First-principles data

YScIn2N4 (Pmmm), +2% uniaxial strain along [001] by PET-MAD-S 1.6 (machine-learned potential) => volume 13.0 Å³/atom
Hf2GeSiO8 (P-4m2, #115) by GGA-PBEsol => volume 24.0 Å³/atom
Hg4SSeTe2 (Pm, #6) by SevenNet-0 (machine-learned potential) => volume 33.0 Å³/atom
Al4P3As (Amm2, #38) by r²SCAN => volume 21.1 Å³/atom
niobium phosphide (P-6m2, #187), -1.5% biaxial strain in the (10-10) plane by GGA-PBEsol => volume 15.3 Å³/atom
SnSi4C (P3m1) by GGA-PBEsol => volume 18.4 Å³/atom
CGeSi10 (Cm, #8) by PET-OMat-S (machine-learned potential) => volume 18.8 Å³/atom
α-silicon nitride, -1.2% biaxial strain in the (0001) plane by GFN1-xTB (tight binding) => volume 11.3 Å³/atom; vs measured: unstrained Si3N4 (P31c): volume = 10.49 Å³/atom (diffraction)
SnWS2Se2 (P-6m2) by vdW-DF-cx => volume 21.1 Å³/atom
WCr3O12 (Pm, #6), -1.5% biaxial strain in the (001) plane by rVV10 => volume 12.1 Å³/atom
tetragonal copper cadmium germanium selenide, -1.5% biaxial strain in the (110) plane by PET-OMAD-S (machine-learned potential) => volume 22.2 Å³/atom
TiRuNi2Si8 (P2/m, #10), at 4 GPa by PET-OMat-S (machine-learned potential) => volume 14.2 Å³/atom